Computed values

r²SCAN predicts that Al1 Fe1 Nb1 [Amm2] has a volume per atom of 14.5 Å3/atom.

r²SCAN gives Pd4 Si2 Y1(410) [Pnma] a surface energy of 1.28 J/m².

HSE06 predicts that Ag1 As1 Cu2 Te4 [I4̄2m] has a net magnetic moment μ of 0.00 Bohr magnetons per atom.

r2SCAN+rVV10 predicts that chalcopyrite CdSnSb₂(102) has a surface energy of 0.58 J/m².

Experimentally, Fe3GeTe2 (P63/mmc) has a density of 7.3 g/cm³ (hexagonal, calculated from X-ray cell). r²SCAN gives iron germanium telluride [P6₃/mmc] a density ρ of 6.77 g/cm³, an energy relative to the most stable decomposition products of 33 meV per atom, a cohesive energy (E_coh) of 3.81 eV per atom and a total DOS at the Fermi energy of 0.42 per eV per atom.

r2SCAN+U gives F16 Ge1 Mn24 O32 Si7 [Cm] a net magnetic moment μ of 0.00 Bohr magnetons per atom.

r2SCAN0 predicts that the V_O× defect in Ca3 O7 Sn2 [Cmc2₁] (in the oxygen-rich limit) has a formation energy E_f of 5.05 eV.

r2SCAN+rVV10 predicts that As24 Ga31 Os1 Sb8 [Cm] has a density ρ of 5.56 g/cm³, an energy relative to the most stable decomposition products of 70 meV per atom, a cohesive energy (E_coh) of 3.41 eV per atom and a total DOS at the Fermi energy of 0.00 per eV per atom.

the study of a defect (r2SCAN+rVV10, against HSE06's band edges) predicts that the Brᵢ defect in alpha-arsenic(II) sulfide has a defect formation energy at mid-gap under the most favorable growth conditions of 1.97 eV and an interstitial formation energy at mid-gap (elemental reference) of 0.89 eV.

r²SCAN gives Mn5 Pd1 S8 [C2/m] an E_form of -0.83 eV per atom.

r²SCAN predicts that Ga4 Li1 Ni3 [R3̄m] has a density ρ of 7.87 g/cm³, an energy relative to the most stable decomposition products of 55 meV per atom, a cohesive energy (E_coh) of 3.72 eV per atom and a total DOS at the Fermi energy of 0.35 per eV per atom.

r2SCAN+rVV10 gives Bi1 Pd2 Se1 [P6̄m2] a volume per atom of 20.4 Å3/atom.

r²SCAN predicts that Ag2 In2 Sr1(302) [Pnma] has a surface energy of 0.76 J/m².

r²SCAN gives Ir3 Sc5(112̄2) [P6₃/mcm] a surface energy of 1.32 J/m².

r2SCAN+U, scaled to measurement gives magnesium hydrogen selenite [P2₁/c] an Eem(Mn²⁺) from r²SCAN+U of 1.60 eV.

r2SCAN with independent particles and HSE06's gap, where absorption reaches 1 per μm predicts that Ba1 P2 Si1 [C2/c] (gap: HSE06, wavelength: 589, thickness: 500) (remark: 0.76 eV above the gap) has a threshold energy hν for an absorption coefficient of 1 per micron of 2.19 eV.

r²SCAN gives As1 S2 [C2] a calculated direct band gap of 2.32 eV.

HSE06 gives Gd2 O6 Se1 [I4̄2m] a calculated direct band gap of 5.76 eV and a calculated Eg (with SOC) of 5.55 eV.

r2SCAN+rVV10 gives Cd1 Te4 Zn3 [P4̄m2] a net magnetic moment μ of 0.00 Bohr magnetons per atom.

r²SCAN gives BaAg3Cd2 [P6/mmm] a volume per atom of 24.1 Å3/atom.

r²SCAN gives Ga1 Ge1 Ti1(010) [Cmcm] (remark: on (010), next to Ge and Ti) a H₂ dissociation barrier relative to the adsorbed molecule at the r2SCAN level of 0.87 eV, a dissociative adsorption barrier of gas-phase H₂ (r2SCAN) of 0.564 eV, an E_ads(dissociated H₂, adjacent fragments, r2SCAN) of 0.56 eV and a r²SCAN transition state energy for dissociative chemisorption of H₂ of 0.56 eV.

PBEsol gives C3 Mo1 Ti3 [Cmcm] an E_form of -0.72 eV per atom.

r²SCAN predicts that C1 Co6 N1 Zn2(001) [P4/mmm] has a surface energy of 1.71 J/m².

r2SCAN+rVV10 predicts that Cd1 Hg4 S4 Te1 [I4̄m2] has an area fraction of {001} facets in the Wulff shape of 36.4 %.

r2SCAN+U predicts that Cr1 Cs1 K2 O4 [I4̄2m] has a bulk modulus K of 37 GPa.

When B1 K3 P2 (C2/c) is measured, the volume is 29.20 Å³/atom (diffraction). HSE06+D3 gives B1 K3 P2 [C2/c] a volume per atom of 27.0 Å3/atom.

r²SCAN predicts that Cu1 Sb4 Sc2 [P4̄m2] has a shear modulus μ of 32 GPa and a Young's modulus of 83 GPa.

Measurements on Cs3PO4 (Pnma) find a formation enthalpy of -1909 kJ/mol (298 K). r²SCAN predicts that tricesium phosphate [Pnma] has an E_form of -2.35 eV per atom.

r²SCAN gives Ge1 Ir2 Y2 [C2/c] a shear modulus μ of 42 GPa and a Young's modulus of 113 GPa.

r²SCAN predicts that C5 Hf8(011̄5) [R3̄m] has a surface energy of 2.46 J/m².

PBEsol predicts that La11ScAu12Bi16 [P-4] has an E_form of -0.82 eV per atom.

the study of adsorption in BEEF-vdW (on RPBE's structures) predicts that As1 Nb1 Si1(001) [P4/nmm] has a BEEF-vdW ensemble uncertainty in the H adsorption energy of 0.08 eV.